Simulation summary

According to DFT (PBEsol), AlGaScInO6 (R3) (uniaxial [0001] strain of +1.5%) has a calculated E_gap of 2.99 eV. At the DFT (PBEsol) level, Sc2SiGeO7 (Cm) shows a calculated E_gap of 4.47 eV. According to MS2, InGa3Sb2P6 (P-4m2) (on the lattice of InGa3Al2P6) has a calculated E_gap of 0.00 eV. At the HSE06@PBE level, 3R-WS2 shows a calculated E_gap of 1.35 eV. As measured, WS2 (R3m) has an optical gap of 2.07 eV (3R). At the HSE06@PBE level, ordered CdGe0.5Si0.5N2 (Pc) (fixed Cd2SnSiN4 cell) shows a calculated E_gap of 1.69 eV. According to HSEsol, Zn3SeTe2 (Imm2) has a calculated E_gap of 1.91 eV. According to HSE06@PBE, low cristobalite (SiO2) has a calculated E_gap of 7.41 eV. When SiO2 (phase not stated) is measured, the band gap is 9.0 eV (300 K). According to DFT-LDA, LaThW2B8 (Amm2) (-0.75% biaxial strain in the (001) plane) has a calculated E_gap of 0.00 eV. According to DFT (PBE), ordered PbGe0.5Si0.5O4 (Pmmm) has a calculated E_gap of 0.00 eV. At the DFT-LDA level, cubic SnCsBr3 (Pm-3m) ((110) biaxial strain, ε_∥ = +1%, ε_⊥ = 0) shows a calculated E_gap of 0.32 eV. According to DFT (PBE), IrP2 (P21/c) has a calculated E_gap of 0.74 eV. As measured, it has an optical gap of 1.1 eV (arsenopyrite, single crystal, 295 K, contains 0.24 wt% Sn and 0.006 wt% Cu, optical absorption). At the PBE+D3(BJ) level, stannite SnCdCu2S4 shows a calculated E_gap of 0.00 eV. Experiment gives it a band gap of 1.39 eV (tetragonal). At the DFT-LDA level, Ag2TaNbO6 (R3) shows a calculated E_gap of 1.55 eV. According to HSE06@PBE, willemite-II Si3N4 (I-43d) (+2.4% [111] uniaxial strain, lateral dimensions fixed) has a calculated E_gap of 5.33 eV. Measurements on unstrained Si3N4 (amorphous) find a band gap of 5.0 eV (stoichiometric). According to GW (G0W0 from PBE), MgO (F-43m) has a calculated E_gap of 5.76 eV. Experimentally, MgO (rock salt, Fm-3m) has a band gap of 7.7 eV. At the PW91 level, NbC (P63mc) (fixed NbN cell) shows a calculated E_gap of 0.00 eV. Experiment gives unstrained NbC (Fm-3m) a band gap of 0 eV (a metal, no gap). At the GFN1-xTB (tight binding) level, AlB3N4 (R3m) (at 3 GPa) shows a calculated E_gap of 1.29 eV. At the DFT (PBEsol) level, ordered Sn0.5GeSi1.5N4 (Pm) (+1.2% biaxial strain parallel to (001)) shows a calculated E_gap of 2.41 eV. According to hybrid DFT (HSE06), Zn2MgO3 (I-4m2) has a calculated E_gap of 3.18 eV. When Zn2MgO3 (alloy, P63mc) is measured, the band gap is 3.99 eV (film, optical transmission). According to DFT-LDA, BiInPt6 (P4/mmm) (uniaxial [001] strain of +1.5%) has a calculated E_gap of 0.00 eV. According to HSE06@PBE, ZnCl2 (R-3m) has a calculated E_gap of 5.65 eV. At the HSE06@PBE level, monoclinic NaOH (uniaxial [001] strain of -1.6%) shows a calculated E_gap of 4.64 eV. According to DFT (PBEsol), ordered Ta0.5Nb0.5WO4 (Cmm2) (+2% biaxial strain parallel to (010)) has a calculated E_gap of 0.00 eV. According to revPBE, hexagonal delafossite ScCuO2 has a calculated E_gap of 2.35 eV. In experiments on ScCuO2 (phase not stated), the band gap is 3.5 eV. According to hybrid DFT (HSE06), cubic ZrPbO3 has a calculated E_gap of 3.49 eV. According to rVV10, GaAlNP (Pmm2) (+1% biaxial strain in the (010) plane) has a calculated E_gap of 0.00 eV. According to HSE06@PBE, ordered W0.5Mo0.5Se2 (P-3m1) (-1.5% biaxial strain parallel to (0001)) has a calculated E_gap of 1.36 eV. Measurements on W0.5Mo0.5Se2 (monolayer, P63/mmc) find an optical gap of 1.57 eV (monolayer, 300 K, photoluminescence). At the DFT (PBE) level, MgB2C2 (Pnnm) shows a calculated E_gap of 1.34 eV. According to hybrid DFT (HSE06), SnSi7 (Pmm2) (on the lattice of GeSi7) (remark: doubtful: the step to a band edge, which was taken from another method's bands, may not hold here) has a calculated E_gap of 0.68 eV. According to WC, In3PAs2 (I-4m2) has a calculated E_gap of 0.00 eV. As measured, In3PAs2 (alloy, F-43m) has a band gap of 0.7 eV (0 K, transmission edge and photoluminescence). According to PBE+D3(BJ), ordered AlTe0.5Se0.375S0.125 (P3m1) (-1.2% biaxial strain parallel to (0001)) has a calculated E_gap of 0.84 eV. According to HSE06@PBE, Li2Ta4O11 (R-3c) has a calculated E_gap of 5.28 eV.